Computed values

HfTi3O8 in I4/mmm was studied in PBE, where its volume equals 10 Å³ per atom.
Ga2NP in R3m was studied in PBEsol, where its volume equals 16 Å³ per atom.
LiLaTi2O6 in I-42m was studied in RPBE, where its volume equals 12 Å³ per atom.
SnZnSi2O6 in C2/c (+0.75% biaxial strain in the (100) plane) was studied in PBEsol, where its volume equals 14 Å³ per atom.
Within SevenNet-0 (machine-learned potential), open-framework Si (Si24) in Cmcm (+3% biaxial strain in the (100) plane) is found to have a volume of 23 Å³ per atom. As measured, unstrained Si (Fd-3m) has a volume of 20.02 Å³/atom (300 K, diffraction).
Within PBEsol, RuSi2 in Fm-3m is found to have a volume of 15 Å³ per atom.
Within PET-OMat-S (machine-learned potential), Sc2InGaO6 in R3 (-1.5% biaxial strain in the (0001) plane) is found to have a volume of 12 Å³ per atom.
CsCl-type CoHf was studied in vdW-DF (remark: not the ground state; doubtful: the cell isn't fully relaxed), where its volume equals 16 Å³ per atom. Experimentally, it has a volume of 15.84 Å³/atom (diffraction).
YScGaN3 in Imm2 was studied in PBE, where its volume equals 12 Å³ per atom.
Within LDA, TaMoS4 in P-6m2 is found to have a volume of 17 Å³ per atom.
Within BKS (force field), SiO2 in Pna21 (remark: doubtful: it relaxed to a cell whose proportions differ from the given one's by over 8%) is found to have a volume of 15 Å³ per atom. Measurements on SiO2 (P3221) find a volume of 12.54 Å³/atom (diffraction).
Within r2SCAN, Mg2SSe in P-4m2 is found to have a volume of 24 Å³ per atom.